Simulation summary

## As1 Hg1 Pd5 (space group P4/mmm, No. 123)
r2SCAN meta-GGA results
density of states within about 0.4 eV of the Fermi level: 0.397 states/eV per atom

## Sn4GeTe5 (space group I4)
r2SCAN meta-GGA results
volume: 31.7 Å³/atom

## AgCN4H4 (space group P-1)
HSE06+D3(BJ) results
calculated widest gap near the Fermi level: 4.083 eV
calculated gap between filled and empty levels: 4.083 eV

## In2AlN3 (space group P3m1), neutral In vacancy (site 2 of 4), 36-atom cell, from the pure elements
r2SCAN meta-GGA results
defect formation energy: 6.32 eV

## ordered Ag3In0.5Al0.5 (space group R-3, No. 148), (11-20) face, d_slab = 11.5 Å
HSEsol results
density of states within about 0.2 eV of the Fermi level: 0.230 states/eV per atom

## ordered Sr0.5Ca0.5AuGa (space group P-3m1, No. 164), (11-20) face, d_slab = 4.6 Å
rev-vdW-DF2 results
work function: 3.43 eV

## orthorhombic ZnSiN2 (space group Pna21), substitutional B on the Zn site, 1 out of 8
r2SCAN meta-GGA results
substitution energy: 3.49 eV

## Ag2 Ca1 Se4 Si1 (space group I222, No. 23)
HSE06 hybrid DFT results
calculated band gap: 1.02 eV

## Al1 Zr4 (space group I4/m, No. 87), (110) face, d_slab = 19.8 Å
r2SCAN meta-GGA results
work function: 3.35 eV

## C15 LuRh2, Pt incorporated on the Rh sublattice (Pt_Rh), 1 out of 16
r2SCAN meta-GGA results
lattice constant a: 7.424 Å
mean distance from the doped site to its 6 nearest neighbours: 2.648 Å
change in volume per atom: 0.391 %

## Al1 Ga5 Sn1 (space group P4/mmm, No. 123), Pb incorporated on the Sn sublattice (Pb_Sn), 1 out of 4
DFT (PBEsol) results
density of states within about 0.4 eV of the Fermi level: 0.392 states/eV per atom

## Nb1 Se1 Si1 (space group P4/nmm, No. 129), two-dimensional crystal, thickness of 2 layers
r2SCAN meta-GGA results
remark: doubtful
work function: 4.61 eV

## Mo1 Nb2 S5 Se1 (space group Cm, No. 8)
TASK results
density of states within about 0.4 eV of the Fermi level: 0.579 states/eV per atom

## Au1 Ga1 Se2 (space group P42/m, No. 84), (101) face, d_slab = 13.2 Å
r2SCAN meta-GGA results
ionization energy: 6.13 eV

## Al3 Ge1 Pd3 Pt1 (space group R3, No. 146), neutral Pt vacancy (V_Pt), 32-atom simulation cell, with respect to the elemental phases
r2SCAN meta-GGA results
defect formation energy: 2.28 eV

## Ba2 Ca1 Sr3 (space group Amm2, No. 38)
r2SCAN meta-GGA results
energy of formation: 0.03 eV/atom

## Al2 Ga6 N1 P7 (space group R3m, No. 160), Te incorporated on the P sublattice (Te_P) (site 3 of 7), 1 out of 21
HSE06 hybrid DFT results
substitution energy: 1.33 eV

## Cu5 O13 Sc5 (space group P1, No. 1), Y incorporated on the Sc sublattice (Y_Sc) (site 3 of 5), with 20% yttrium
r2SCAN meta-GGA results
lattice constant a: 5.806 Å
lattice constant b: 5.968 Å
lattice constant c: 8.843 Å
mean distance from the doped site to its 7 nearest neighbours: 2.298 Å
change in volume per atom: 3.162 %

## F6 Li1 Pd1 Rb1 (space group P312, No. 149), (11-20) face, d_slab = 7.9 Å
r²SCAN+D3(BJ)-ATM results
electron affinity: 7.49 eV

## Ba1 O9 Sr2 Ti3 (space group P-3m1, No. 164), neutral O vacancy (V_O) (site 2 of 2), 30-atom simulation cell, with respect to the elemental phases
DFT (PBEsol) results
remark: doubtful
defect formation energy: 5.32 eV

## CaY2Cu6 (space group P6/mmm), (10-10) surface, 18.8 Å film
PET-MAD-S 1.6 (machine-learned potential) results
surface energy: 1.36 J/m2

## Cl3 Co1 (space group C2/m, No. 12), two-dimensional crystal, thickness 1 layer
r²SCAN+rVV10 results
cleavage energy: 0.24 J/m2

## Cr1 V7 (space group I4/mmm, No. 139)
HSE06 hybrid DFT results
density of states within about 0.2 eV of the Fermi level: 1.198 states/eV per atom

## MgSc3Ir2, (110) film, about 9 Å thick (on the ordered crystal's own axes), with Ni for the outermost Ir
HISS results
remark: doubtful: this k-mesh is coarse for a metal
work function: 3.60 eV

## CaTi2Ir2 (space group I4/mmm), (100) surface, 6.3 Å film
r2SCAN meta-GGA results
work function: 3.77 eV

## Ag1 La1 Se3 Sr1 (space group C2/m, No. 12), Y incorporated on the La sublattice (Y_La), 1 out of 6
r2SCAN meta-GGA results
substitution energy: 0.19 eV

## Ba1 In3 Pt1 (space group I4mm, No. 107), (100) face, d_slab = 4.8 Å
v2-sregTM results
density of states within about 0.2 eV of the Fermi level: 0.759 states/eV per atom

## chalcopyrite AgGaS2
r2SCAN meta-GGA results
lattice constant a: 5.749 Å
lattice constant c: 10.40 Å
experiment: a = 5.74, c = 10.26 Å (powder XRD)

## AmOCl (space group P4/nmm), (100) surface, 5.9 Å film
HSE06 hybrid DFT results
remark: doubtful: it includes the strain energy of another functional's geometry
surface energy: 0.78 J/m2

## ordered Ba1.5Sr1.5Sn0.5Ge1.5Pb (space group C2, No. 5)
PET-OMAD-S (machine-learned potential) results
bulk modulus: 29 GPa

## Bi1 O4 P1 (space group Cmcm, No. 63), (100) face, d_slab = 3.5 Å
HSEsol results
calculated band gap: 4.65 eV
experiment: bulk Bi1 O4 P1 (P21/c): band gap = 4.49 eV (powder, diffuse reflectance)

## Se1 Si1 (space group Cmc21, No. 36), two-dimensional crystal, thickness 1 layer
DFT-LDA results
hole mass (harmonic mean over directions): 1.049 m_e